Calculated properties

| crystal | space group | method | result | experiment |
|---|---|---|---|---|
| GaIn3N4 | Pmn21 | HSE06 hybrid DFT | calculated direct band gap 1.12 eV; calculated Eg (with SOC) 1.12 eV | - |
| SrLi2GeS4 | I-42m | HSE06 hybrid DFT | calculated direct band gap 3.24 eV; calculated Eg (with SOC) 3.24 eV; D_calc 2.99 g/cm^3; formation energy ΔEcp relative to the most competing phases -30 meV/atom | optical gap = 3.75 eV (at an unstated temperature, from the absorption edge), band gap = 3.75 eV (powder, optical absorption edge), density = 3.027 g/cm³ (tetragonal, calculated from X-ray cell) |
| ZnAg2Ba2O2Se2 | Cmce | HSE06 hybrid DFT | calculated direct band gap 2.02 eV; calculated Eg (with SOC) 1.90 eV | - |
| Eu2MoO6 | C2/c | HSE06 hybrid DFT | calculated direct band gap 2.12 eV | - |